Simulation summary

- Cd3Zn2TeSe4 in Imm2: HSE06+D3 calculated E_g^dir 1.35 eV, calculated E_gap with SO coupling 1.27 eV, crystallographic density D_x 5.75 g/cm³, energy above the convex hull of competing phases 26 meV/atom
- CaSnF6 in Fm-3m: DFT-HSE06 calculated E_g^dir 8.09 eV
- KLiSi2O5 in P21: DFT-HSE06 calculated E_g^dir 6.62 eV, crystallographic density D_x 2.52 g/cm³, energy above the convex hull of competing phases -12 meV/atom
- Cu2VO5 in Pnnm: DFT-HSE06 calculated E_g^dir 2.00 eV, crystallographic density D_x 4.00 g/cm³
- scheelite-type LiBiF4: DFT-HSE06 calculated E_g^dir 6.54 eV
- half-Heusler ZrPtPb: DFT-HSE06 calculated E_g^dir 2.04 eV
- YZnAsO in P4/nmm: DFT-HSE06 calculated E_g^dir 1.81 eV; vs experiment: band gap = 1.9 eV (optical)
- CaMnSe2 in R-3m: DFT-HSE06 calculated E_g^dir 2.68 eV, calculated E_gap with SO coupling 2.65 eV
- N-phase sodium metaniobate: DFT-HSE06 calculated E_g^dir 4.30 eV; vs experiment: NaNbO3 (Pbcm): smallest direct gap = 4.45 eV (295 K, spectroscopic ellipsometry)
- Na2GaH5 in I41/amd: DFT-HSE06 calculated E_g^dir 5.24 eV
- Ti2SnO6 in P-31m: r2SCAN+U calculated E_g^dir 2.92 eV
- Na2CoGaO4 in P21: DFT-HSE06 calculated E_g^dir 3.32 eV, crystallographic density D_x 3.71 g/cm³, energy above the convex hull of competing phases 37 meV/atom
- RbNaCdO2 in C2/m: DFT-HSE06 calculated E_g^dir 2.55 eV
- Mn2Sn3O8 in P63mc: DFT-HSE06 calculated E_g^dir 1.82 eV
- blödite (Na2Mg(SO4)2·4H2O): DFT-HSE06 calculated E_g^dir 7.40 eV
- CuGa2AsTe2 in I-4m2: DFT-HSE06 calculated E_g^dir 0.94 eV, calculated E_gap with SO coupling 0.75 eV
- orthorhombic potassium sulfocyanide: DFT-HSE06 calculated E_g^dir 5.35 eV
- LiAlSi in F-43m: DFT-HSE06 calculated E_g^dir 2.29 eV
- ordered MgTe0.5Se0.5 in P-4m2: DFT-HSE06 calculated E_g^dir 2.82 eV
- ordered Sb2Se1.5S1.5 in Pmc21: DFT-HSE06 calculated E_g^dir 1.78 eV; vs experiment: Sb2Se1.5S1.5 (alloy, Pnma): band gap = 1.33 eV (nanostructure, optical absorption)
- MnGe2Se4 in Pnma: DFT-HSE06 calculated E_g^dir 1.52 eV
- SiICl2 in C2/m: DFT-HSE06 calculated E_g^dir 4.58 eV
- Ni4Ta2O9 in P-3c1: DFT-r2SCAN calculated E_g^dir 2.60 eV
- Ca4MnO5 in I4/m: DFT-HSE06 calculated E_g^dir 4.39 eV, crystallographic density D_x 3.72 g/cm³, energy above the convex hull of competing phases 24 meV/atom